| compound | symmetry | observed | theory | atomic volume [Å3/atom] |
|---|---|---|---|---|
| orthorhombic NaTaNb₁₂O₃₃ | Pmmm, #47 | - | r2SCAN | 15.3 |
| CsCl-type YZn | - | volume = 22.56 Å³/atom (diffraction) | r2SCAN | 22.7 |
| orthorhombic PaF₅ | Cmc2₁, #36 | - | r2SCAN | 17.1 |
| orthorhombic Ni₇Ge₃ | Cmmm, #65 | - | r2SCAN | 11.3 |
| monoclinic Gd₂TiO₅ | P2₁/c, #14 | - | HSE06 | 14.4 |
| trigonal GeSi₁₁C₁₂ | P31m, #157 | - | r2SCAN+rVV10 | 10.4 |
| rhombohedral Na₃Dy₄Cu₂₄NiO₃₂ | R3̄, #148 | - | r2SCAN+U | 10.6 |
| tetragonal Cu₂BeZrTe₄ | P4̄2m, #111 | - | HSE06 | 27.4 |
| monoclinic RbSc₁₃Hf₆S₃₂ | P2/m, #10 | - | r2SCAN+rVV10 | 23.2 |
| Pd16S7 | I-43m | volume = 15.48 Å³/atom (diffraction) | PBEsol | 15.3 |
| GaTa52Se27 | P1 | - | r2SCAN+D4 | 20.4 |
| trigonal LiB₆N₄ | P3̄m1, #164 | - | r2SCAN | 9.3 |
| Hf2ReN5 | Pnnm | - | r2SCAN+rVV10 | 15.6 |
| rhombohedral Ti₂Be₁₇ | R3̄m, #166 | - | r2SCAN+rVV10 | 8.7 |
| tetragonal Sr₂Hf₃Te₂ | I4/mmm, #139 | - | r2SCAN | 29.7 |
| tetragonal Cu₂CdSi₃Se₈ | I4̄, #82 | - | r2SCAN | 23.9 |